Calculated properties

We ran HSE06 hybrid DFT on K₂₂O₂₁Si₁₀ [P1] and found that its computed E_gap is 2.23 eV. When ClHgK [Cmcm] is calculated with r2SCAN meta-GGA, the enthalpy of formation is -1.44 eV atom⁻¹. We ran r2SCAN meta-GGA on AlMoSi [Fdd2] and found that its ρ is 5.90 g cm⁻³, its decomposition energy (negative if stable) is 28 meV per atom, its E_coh is 5.02 eV atom⁻¹ and its N(E_F) is 0.54 per eV per atom. We ran r2SCAN meta-GGA on cristobalite-type GeO₂ [P4₁2₁2] (temperature: 300) and found that its largest principal value of the r2SCAN BTE lattice thermal conductivity tensor at 300 K is 9.30 W m⁻¹ K⁻¹, its lowest principal lattice thermal conductivity at 300 K from the phonon Boltzmann equation with r2SCAN force constants is 5.49 W m⁻¹ K⁻¹, its max-to-min anisotropy ratio of the phonon thermal conductivity at 300 K from r²SCAN BTE calculations is 1.69, its isotropic average of the lattice thermal conductivity tensor at 300 K without isotopic disorder (phonon Boltzmann equation, r2SCAN meta-GGA) is 6.83 W m⁻¹ K⁻¹, its r2SCAN average phonon linewidth-to-frequency ratio at 300 K is 2.0 % and its four-phonon scattering rate of heat-carrying phonons normalized to their total rate at 300 K (Boltzmann equation, r2SCAN functional) is 34 %. When Ge₄Hf₂Ni₃ [Cmce] is calculated with r2SCAN meta-GGA, the ρ is 10.51 g cm⁻³, the decomposition energy (negative if stable) is 81 meV per atom, the E_coh is 5.20 eV atom⁻¹ and the N(E_F) is 0.42 per eV per atom. We ran HSE06+D3 on cubic perovskite KO₃Ta and found that its computed E_gap is 3.64 eV. Experiment gives it a band gap of 3.4 eV. We ran r2SCAN meta-GGA on α-BiB3O6 [C2] and found that its electronic part of the relative permittivity (ε_el) is 3.31, its lowest optical phonon frequency at Γ is 134 cm^-1, its highest optical phonon frequency for q → 0 including the nonanalytic term is 1526 cm^-1 and its average frequency of the IR-active modes is 181 cm^-1. In experiments on it, the electronic permittivity is 2.9 (monoclinic, single crystal, along b, 300 K, polarized IR reflectivity). When Na2O2 [P-62m] is calculated with G₀W₀@r2SCAN, before the exciton, the computed E_g (G0W0, no excitonic correction) is 6.05 eV. We ran Boltzmann equation in PET-MAD, on a structure that the potential relaxed and DFT didn't on LiCaCl3 [C2/c] (temperature: 300) and found that its average lattice thermal conductivity at 300 K from the Boltzmann transport equation with a machine-learned potential is 0.99 W m⁻¹ K⁻¹, its κ_ph at 300 K along the most thermally conductive direction, from the BTE using a machine learning potential (MLP) is 1.35 W m⁻¹ K⁻¹, its lowest directional lattice thermal conductivity at 300 K from the Boltzmann transport equation with a machine-learning interatomic potential is 0.70 W m⁻¹ K⁻¹, its max-to-min anisotropy ratio of the phonon thermal conductivity at 300 K from BTE calculations with a machine-learned force field is 1.93, its Tr(κ_L)/3 of the isotope-pure crystal at 300 K from the phonon Boltzmann equation with an ML interatomic potential is 1.00 W m⁻¹ K⁻¹ and its mean relative phonon linewidth at 300 K (BTE, machine-learning potential) is 5.2 %. We ran the Bethe-Salpeter equation (on r2SCAN's bands) on CsOCN [Ima2] (gap: HSE06) and found that its lowest singlet exciton binding energy from the Bethe–Salpeter equation is 1.814 eV, its splitting between the lowest singlet and the first non-dark singlet is 48 meV and its singlet–triplet energy gap ΔE_ST is 1048.5 meV. When La2N [R-3m] is calculated with GGA-PBEsol, the volume per atom is 25.3 Å3/atom. When NaLiZnO2 [P3m1] is calculated with r2SCAN meta-GGA (remark: or more), the energy of the next band above the CBM at the same k-point, relative to the CBM is 5.00 eV and the minimum interband spacing to the next-higher band over near-edge electron states is 5.00 eV. When Mg₃Ni₂₀P₆ [Fm-3m] is calculated with r2SCAN meta-GGA, the enthalpy of formation is -0.48 eV atom⁻¹. We ran HSE06 hybrid DFT on scheelite-type LiO₈W₂Y [I-4] and found that its computed E_gap is 5.42 eV. We ran r2SCAN meta-GGA on InNaSn₆ [Fm-3m] and found that its ρ is 6.60 g cm⁻³, its decomposition energy (negative if stable) is 180 meV per atom, its E_coh is 2.81 eV atom⁻¹ and its N(E_F) is 0.52 per eV per atom. We ran BEEF-vdW on SrNiIn2 [Cmcm] (compare: mixture) and found that its formation energy calculated with the BEEF-vdW functional is -0.337 eV atom⁻¹, its BEEF-vdW ensemble standard deviation of the formation energy is 0.082 eV atom⁻¹, its spread in the energy relative to the mixture of competing phases is 25 meV per atom and its fraction of ensemble samples in which its formation from the competing phases is energetically favourable is 57 %. We ran linear response in PBEsol on AlB2-type B₂Lu and found that its total EPC strength is 0.35. We ran r2SCAN+D4 on Zr2Te5S [Pm] and found that its volume per atom is 29.0 Å3/atom. When O₈UV₂ [Pban] is calculated with r2SCAN+rVV10, the lowest optical phonon frequency is -29 cm^-1 and the highest optical phonon frequency for q → 0 including the nonanalytic term is 1035 cm^-1. When HfO₆SnSr₂ [R-3] is calculated with r2SCAN meta-GGA, the DOS effective mass of electrons m_de is 0.40 m₀, the m*_e along the lightest axis is 0.39 m₀, the effective electron mass m_n* in the direction of largest mass is 0.41 m₀, the energy of the next band above the CBM at the same k-point, relative to the CBM is 1.12 eV, the m*_DOS,h is 9.14 m₀ and the hole effective mass in the lightest direction is 2.32 m₀. When AuF₈LaPb [I-4] is calculated with r2SCAN meta-GGA, the enthalpy of formation is -2.62 eV atom⁻¹. We ran r2SCAN meta-GGA on alpha-LiAlO2 [R-3m] and found that its electronic part of the relative permittivity (ε_el) is 2.91, its lowest optical phonon frequency at Γ is 254 cm^-1 and its highest optical phonon frequency for q → 0 including the nonanalytic term is 854 cm^-1. We ran r2SCAN meta-GGA on B₂NdRu₂ [Fddd] and found that its enthalpy of formation is -0.59 eV atom⁻¹. When Tl3SbS3 [R3m] is calculated with HSE06 hybrid DFT, the computed E_gap is 2.05 eV. When it is measured, the band gap is 1.8 eV. When HgTi2Si2N5 [P-6m2] is calculated with r2SCAN+rVV10, the volume per atom is 11.7 Å3/atom. When CaIn₅Ir [P4/mmm] is calculated with anisotropic Eliashberg theory in PBEsol, the superconducting transition temperature from anisotropic Eliashberg theory is 0.0 K. We ran r2SCAN+rVV10 on BiISe [P2₁/m] and found that its magnetization M is 0.00 μB per atom. We ran GGA-PBEsol on ordered MoGa₀.₅Al₀.₅B [Amm2] and found that its phonon-limited resistivity along the most conductive direction at 300 K is 13.75 μΩ cm, its ρ_max/ρ_min over crystal directions is 4.38 and its line resistivity at 8 nm linewidth and 300 K (square cross-section) is 26.6 μΩ cm. We ran GGA-PBEsol on AlMg₂Y₃ [P-3m1] and found that its ρ is 3.79 g cm⁻³ and its N(E_F) is 0.99 per eV per atom. We ran HSE06 hybrid DFT on CsI₃Tl [R-3] and found that its computed E_gap is 0.38 eV. We ran r2SCAN+rVV10 on BaCaAc2Te4 [R-3m] and found that its ρ is 6.41 g cm⁻³, its decomposition energy (negative if stable) is 23 meV per atom, its E_coh is 4.64 eV atom⁻¹ and its N(E_F) is 0.44 per eV per atom. We ran r2SCAN+rVV10 on AlCl₆Cs₂Li [Fm-3m] and found that its maximum zone-center phonon frequency without the nonanalytic correction is 335 cm^-1, its Raman shift of the strongest line from 120 to 400 cm⁻¹ is 293 cm^-1, its dS/dΩ of the strongest Raman line within 120–400 cm⁻¹ is 51.0 10⁻⁹ per cm and steradian, its total Raman dS/dΩ (non-LO modes, 120–400 cm⁻¹) is 80.3 10⁻⁹ per cm and steradian and its fraction of the full spectrum's integrated Raman intensity due to the strongest line from 120 to 400 cm⁻¹ is 59 %.